First-principles data

When Cd2SSe [P3m1] (+2.25% biaxial strain in the (0001) plane) is calculated with HSE06@PBE, the computed lowest direct bandgap is 1.632 eV. We ran HSE03 on AlScN2 [P-4m2] and found that its computed lowest direct bandgap is 3.990 eV. When TiHfGe2 [Amm2] is calculated with GGA-PBEsol, the average DOS within approximately ±0.2 eV of the Fermi level is 0.458 states/eV per atom and the average Fermi velocity is 3.865 10⁵ m/s. When NiCu [C2/m] is calculated with GGA-PBEsol, the V/N is 10.8 Å3/atom. When InGaN2 [P3m1] is calculated with LDA, the V/N is 13.1 Å3/atom. When Ga4N3P [P3m1] (-4.5% biaxial strain in the (10-10) plane) is calculated with PET-OMat-S (machine-learned potential), the V/N is 12.9 Å3/atom. When SnRbClI2 [P4/mmm] (at 4 GPa) is calculated with GGA-PBE, the unit-cell parameter a is 5.948 Å, the unit cell dimension c is 5.263 Å, the mass density is 4.400 g/cm³, the average distance from each atom to its closest neighbor is 3.036 Å and the average distance from the Rb site to its 12 nearest neighbors is 4.049 Å. When wurtzite InSb is calculated with PET-MAD-S 1.6 (machine-learned potential), the lowest q = 0 optical phonon frequency ν_opt (minus sign if imaginary) is 34.63 cm⁻¹. We ran MACE-MPA-0 (machine-learned potential) on TaSi3Ge4 [P-4m2] and found that its elastic constant C44 is 30.52 GPa. When Mo4S7Se [P3m1] is calculated with PBE+D3(BJ), the E_f is -0.97 eV/atom. When osbornite (TiN) (+3% shear strain between [001] and [110]) is calculated with PET-MAD-S 1.6 (machine-learned potential), the lowest q = 0 optical phonon frequency ν_opt (minus sign if imaginary) is 534.4 cm⁻¹. We ran GFN1-xTB (tight binding) on Mo2WNbS8 [Cm] (-1.2% uniaxial strain along [010]) and found that its computed band gap is 0.00 eV. When In2O2ClBr [Pmm2] (+1.5% shear strain between [100] and [001]) is calculated with PBE0@PBE, the computed lowest direct bandgap is 3.999 eV. We ran GGA-PBEsol on ZrSi3O8 [C222] and found that its mass density is 4.189 g/cm³, its average distance from each atom to its closest neighbor is 1.813 Å, its unit-cell parameter a is 5.137 Å, its lattice constant b is 9.055 Å, its unit cell dimension c is 5.172 Å and its average distance from the Si site to its 6 nearest neighbors is 1.822 Å. When YAl2Ge2 [P-3m1] is calculated with PET-OMAD-S (machine-learned potential), the V/N is 20.3 Å3/atom. In the lab, it shows a volume of 20.52 Å³/atom (diffraction). We ran WC on a nanosheet of BiSnSbTe4 (-1.5% biaxial strain in its plane) and found that its ionisation energy is 4.79 eV.